orthorhombic Zn5Cd in Cmmm, no. 65 by r2SCAN meta-GGA -> atomic volume 15.7 Å3/atom
cubic GaNiMo4S8 in F-43m, no. 216, in the Cr4NiGaS8 lattice by HSE06 hybrid DFT -> calculated band gap 0.00 eV
monoclinic ordered Mn8Sn0.5Ge0.5 in C2/m, no. 12, +2.4% strain applied along the [010] axis by PET-OMat-S (machine-learned potential) -> atomic volume 11.6 Å3/atom
tetragonal RhNiTi4 in P4/mmm, no. 123, -3% (001) biaxial strain by r2SCAN meta-GGA -> strain component in the direction normal to (001) 4.012 %
rhombohedral ScAuO2 in R-3m, no. 166 by B3LYP -> G_VRH 49.12 GPa, Young's modulus E in the Hill approximation 131.8 GPa, c11 207.2 GPa, c12 68.95 GPa, c13 98.13 GPa, c33 354.9 GPa
monoclinic GaAl3Cd2Te8 in C2, no. 5 by M06-2X -> calculated band gap 4.73 eV
LiNb13O33 in C2/m, +1.5% shear strain between [100] and [010] by HSE06 hybrid DFT (remark: doubtful: the cells may differ in a second way, such as a distortion that only some of them made, so their differences needn't come from the stated change) -> nearest-neighbor distance averaged over all atoms 1.860 Å
tetragonal Co5Sc4Mg in P4/mmm, no. 123 by MACE-MPA-0 (machine-learned potential) -> lowest Γ-point phonon frequency excluding acoustic modes (imaginary reported as negative) 61.36 1/cm
tetragonal SnBeGe2As4 in I-42m, no. 121 by HSE06 hybrid DFT -> calculated band gap 0.00 eV
monoclinic PdNb3O8 in Cm, no. 8 by r²SCAN+rVV10 -> atomic volume 14.9 Å3/atom
hexagonal Co2BaSi in P6_3/mmc, no. 194, -1.2% (0001) biaxial strain by HSE06 hybrid DFT -> net spin moment 0.84 Bohr magnetons per atom
C14H8Se2 in P21/c, +2% biaxial strain in the (100) plane by r²SCAN+D3(BJ) -> atomic volume 11.9 Å3/atom [lab value: unstrained C14H8Se2 (P21/c): volume = 12.07 Å³/atom (298 K, diffraction)]
tetragonal BaAgOH in P4/nmm, no. 129 by HSE06 hybrid DFT -> calculated band gap 0.00 eV
alpha-Pt2Si, -1% strain applied along the [110] axis by DFT (PBEsol) -> DOS near EF (about ±0.2 eV) 0.242 states/eV per atom, ⟨vF⟩ 10.83 10⁵ m/s, strain energy 1.780 meV atom⁻¹, uniaxial stress (+ tensile, − compressive) -3.796 GPa
monoclinic Mo3NbSSe7 in Pm, no. 6 by vdW-DF-C09 -> DOS near EF (about ±0.4 eV) 0.346 states/eV per atom
rhombohedral GaAg2PdSc4 in R-3m, no. 166 by r2SCAN meta-GGA -> K0 96 GPa
Ti2Mo5 in I4/mmm by SevenNet-l3i5 (machine-learned potential) -> atomic volume 15.9 Å3/atom
Be4FeGe in F-43m by PET-OMat-S (machine-learned potential) -> atomic volume 9.0 Å3/atom
hexagonal NiBaO3 in P6_3mc, no. 186, -1% (10-10) biaxial strain by DD-PBE0 -> calculated band gap 2.86 eV
monoclinic Sc5YSiSe3S2 in Cm, no. 8 by r2SCAN meta-GGA -> atomic volume 20.3 Å3/atom
monoclinic Ta2SnSe4 in C2/m, no. 12 by HSE06 hybrid DFT -> DOS near EF (about ±0.2 eV) 0.249 states/eV per atom
hexagonal NaICl2 in P6_3/mmc, no. 194 by HSE06 hybrid DFT -> calculated band gap 2.66 eV
trigonal Ti2NbSSe5 in P3m1, no. 156 by DFT-LDA -> DOS near EF (about ±0.2 eV) 0.440 states/eV per atom
In4B2P5Sb in P3m1, on the lattice of Ga4B2P5Sb by M06-SX (remark: doubtful) -> DOS near EF (about ±0.4 eV) 0.071 states/eV per atom
tetragonal WCs2Br4I2 in I4/mmm, no. 139 by r²SCAN-L (remark: doubtful: it includes the strain energy of another functional's geometry) -> E_form -1.20 eV per atom
cubic NbAlPb2O6 in Fm-3m, no. 225, -1.2% strain applied along the [110] axis by GLLB-SC -> hole effective mass (harmonic mean over directions) 0.510 m_0
tetragonal Nb5Ba2O9 in P4/mmm, no. 123, +1% (001) biaxial strain by r2SCAN meta-GGA -> atomic volume 13.6 Å3/atom [lab value: unstrained Nb5Ba2O9 (P4/mmm): volume = 13.29 Å³/atom (diffraction)]
triclinic Al2Ag2STe3 in P1, no. 1, P1 ordering, 50% unlike pairs by HSE06 hybrid DFT -> atomic volume 28.2 Å3/atom
orthorhombic Al2Ag2NiRhTi2 in F222, no. 22 by HSE06 hybrid DFT (remark: doubtful: it includes the strain energy of another functional's geometry) -> E_form -0.33 eV per atom
monoclinic PbLa4AsTe2 in P2/m, no. 10 by r²SCAN+rVV10 -> calculated band gap 0.00 eV
WCo2Cu in I4/mmm, at 5 GPa by LAK (remark: doubtful: the cells may be in different spin or electronic states, so their differences needn't come from the stated change) -> DOS near EF (about ±0.4 eV) 0.516 states/eV per atom
orthorhombic InAlGa2Mn2 in Amm2, no. 38 by DFT (PBEsol) -> unit cell dimension a 4.207 Å, cell parameter along the b axis 5.355 Å, c 8.819 Å, theoretical density 6.538 g/cm3, nearest-neighbor distance averaged over all atoms 2.518 Å